C40 NbSi2 (space group P6422) was studied in hybrid DFT (HSE06), where its calculated energy gap equals 0.0 eV. As measured, it has a band gap of 0 eV (a metal, no gap). Within r2SCAN+SOC, rhombohedral In₂Al₅As₄Bi₃ (space group R3m) (+1.6% [1-100] uniaxial strain) is found to have a calculated energy gap of 0.0 eV. BeOsSi (space group I4mm) was studied in DFT (r2SCAN), where its calculated energy gap equals 0.7 eV. Within DFT-PBEsol, Sr2Bi2O7 (space group Imma) (-1% biaxial strain in the (010) plane) is found to have a calculated energy gap of 0.4 eV. cubic Ba₂ZrTiS₆ (space group Fm-3m) was studied in hybrid DFT (HSE06), where its calculated energy gap equals 0.7 eV. Ti2W5 (space group R-3m) was studied in DFT-PBEsol, where its calculated energy gap equals 0.0 eV. orthorhombic Si₂CN₄ (space group Aea2) (-1% (001) biaxial strain) was studied in hybrid DFT (HSE06), where its calculated energy gap equals 5.8 eV. Hf3ZrCN3 (space group Pmmm) was studied in AM05, where its calculated energy gap equals 0.0 eV.